Li2ClBr in P4/mmm, (110) surface, 21.4 Å film; PBE+D3(BJ); ionization potential: 6.86 eV
Pt2HfSSe5 in Cm, monoclinic, sheet, 2 layers thick; HSE06@PBE (remark: doubtful: the cells may differ in a second way, such as a distortion that only some of them made, so their differences needn't come from the stated change); ionization potential: 5.64 eV
CaSiGe in R3m, rhombohedral, (11-20) slab, t_film = 9.7 Å; r2SCAN+D3(BJ); ionization potential: 3.24 eV
AgSrSeF in P4/nmm, tetragonal, (100) slab, t_film = 6.3 Å; HSE06@PBE; ionization potential: 4.32 eV
Li2O in Fm-3m, (111) surface, 10.5 Å film; HSE06@PBE; ionization potential: 5.16 eV
ZrSSe in P-3m1, trigonal, sheet, 1 ML; DFT-PBE (remark: doubtful); ionization potential: 6.47 eV
Sn3SiGe2C6 in Cm, monoclinic, (010) slab, t_film = 10.2 Å; DFT-PBE; ionization potential: 5.04 eV
gold aluminum telluride (AuAlTe2) in P3m1, trigonal, (11-20) slab, t_film = 8.8 Å; DFT (LDA); ionization potential: 5.22 eV
barium strontium oxide (BaSrO2) in P4/mmm, tetragonal, (110) slab, t_film = 10.7 Å; DFT-PBEsol; ionization potential: 3.07 eV
rock-salt LiCl in Fm-3m, (001) surface, 12.8 Å film; DFT-PBE; ionization potential: 7.05 eV
3R-MoS2 in R3m, sheet, 3 layers; DFT (LDA) (remark: doubtful); ionization potential: 5.53 eV [expt.: MoS2 (2H monolayer, P63/mmc): ionisation energy 6.02 eV (monolayer, UPS)]
indium aluminum oxide (InAlO3) in P63/mmc, hexagonal, (10-10) slab, t_film = 11.3 Å; r2SCAN+rVV10; ionization potential: 5.78 eV